Simulation summary

Experimentally, InN (F-43m) has a highest zone-centre phonon of 457 cm⁻¹ (film, Raman scattering). At the PBE level, B1 indium(III) nitride (+0.8% uniaxial strain along [001]) (remark: without LO-TO splitting) shows a highest-frequency Γ mode without LO–TO splitting of 261 cm-1.
Measurements on Si3N4 (P63/m) at ambient pressure find a highest zone-centre phonon of 1047 cm⁻¹ (Raman). According to PBEsol, willemite-II trisilicon tetranitride (at 2 GPa) (remark: without LO-TO splitting) has a highest-frequency Γ mode without LO–TO splitting of 931 cm-1.
At the PBEsol level, tetragonal KNaAl2Te4 [#97] (remark: without LO-TO splitting) shows a highest-frequency Γ mode without LO–TO splitting of 335 cm-1.
According to MACE-MPA-0 (machine-learned potential), rhombohedral YGaAl2O6 [#155] (remark: without LO-TO splitting) has a highest-frequency Γ mode without LO–TO splitting of 746 cm-1.